DFT results

BaSrAg2AsSb [Imm2] was studied in MACE-MPA-0 (machine-learned potential), where its atomic volume equals 28.6 Å³ per atom.
Within GGA-PBEsol, As3Cd2PSn2 [C2, no. 5] is found to have an atomic volume of 27.3 Å³ per atom.
Sr4HfTi3O11 [Pm] was studied in r²SCAN, where its atomic volume equals 13.2 Å³ per atom.
NbTa6W2 [Immm, no. 71] was studied in r²SCAN, where its atomic volume equals 17.5 Å³ per atom.
C3Mo2Nb [P-62c, no. 190] was studied in OFR2, where its atomic volume equals 10.7 Å³ per atom.
Within GGA-PBEsol, NbPbTa7 [Imm2, no. 44] is found to have an atomic volume of 18.3 Å³ per atom.
Within r²SCAN, CoTeY3 [P21/m, no. 11] is found to have an atomic volume of 26.0 Å³ per atom.
Au2LaY3 [P4/mmm, no. 123] was studied in MACE-MPA-0 (machine-learned potential), where its atomic volume equals 27.4 Å³ per atom.
AsSSi [P-1, no. 2] was studied in rev-vdW-DF2, where its atomic volume equals 22.9 Å³ per atom.
fluorite-type MgF2 [Fm-3m] was studied in PET-OMAD-S (machine-learned potential), where its atomic volume equals 10.0 Å³ per atom. Experiment gives MgF2 (P42/mnm) a volume of 10.87 Å³/atom (diffraction).
Ti3FeCoIr [I4/mmm] was studied in GGA-PBEsol, where its atomic volume equals 13.4 Å³ per atom.
Within PET-MAD-S 1.6 (machine-learned potential), B2Co2La [I4/mmm, no. 139] is found to have an atomic volume of 13.1 Å³ per atom.
CsRb3Mg4P4 [I4mm] was studied in GGA-PBEsol, where its atomic volume equals 26.7 Å³ per atom.
NbPd3 [P63/mmc] was studied in GGA-PBEsol, where its atomic volume equals 15.0 Å³ per atom. In experiments on NbPd3 (I4/mmm), the volume is 14.90 Å³/atom (diffraction).
Within GGA-PBEsol, CdHg2Se4Sn [I-42m, no. 121] is found to have an atomic volume of 30.6 Å³ per atom.
HfWSi2C4 [P3m1] was studied in r²SCAN, where its atomic volume equals 12.3 Å³ per atom.
Within PET-OMat-S (machine-learned potential), Hg2Zn3S3Te2 [Cm] is found to have an atomic volume of 26.2 Å³ per atom.
Br6NaTa [C2/m, no. 12] was studied in PET-OMat-S+D3(BJ) (machine-learned potential), where its atomic volume equals 30.9 Å³ per atom.
AgZn4 [Immm, no. 71] was studied in r²SCAN, where its atomic volume equals 14.8 Å³ per atom.
MoS10Sn4 [C2/m, no. 12] was studied in r²SCAN+rVV10, where its atomic volume equals 22.4 Å³ per atom.
Within GGA-PBEsol, AcCsTe2 [Cmcm, no. 63] is found to have an atomic volume of 44.3 Å³ per atom.
Within r²SCAN+rVV10, Mo2NbSeTe7Ti [Pm, no. 6] is found to have an atomic volume of 25.8 Å³ per atom.
Within r²SCAN, K2SSe3SrZn2 [Cm, no. 8] is found to have an atomic volume of 28.2 Å³ per atom.
GeS4Si [P21, no. 4] was studied in LDA, where its atomic volume equals 21.9 Å³ per atom.
Within HSE, FO3SeY [P21/c, no. 14] is found to have an atomic volume of 13.6 Å³ per atom.
Ag4Au2InSn3 [Amm2, no. 38] was studied in r²SCAN, where its atomic volume equals 21.2 Å³ per atom.
BaS3Sr2 [C2/c, no. 15] was studied in MACE-MPA-0 (machine-learned potential), where its atomic volume equals 29.9 Å³ per atom.
C3FeLa3 [Cmcm, no. 63] was studied in GGA-PBEsol, where its atomic volume equals 17.8 Å³ per atom.
Al2PSb [Pmc21, no. 26] was studied in PET-OMat-S (machine-learned potential), where its atomic volume equals 25.1 Å³ per atom.
Fe5NiPdPt3 [P4mm, no. 99] was studied in EAM (force field), where its atomic volume equals 12.5 Å³ per atom.
Within r²SCAN, AlCuSeTe [Cc, no. 9] is found to have an atomic volume of 24.4 Å³ per atom.
Al4LaNb2 [I4/mmm, no. 139] was studied in PET-MAD-S 1.6 (machine-learned potential), where its atomic volume equals 19.3 Å³ per atom.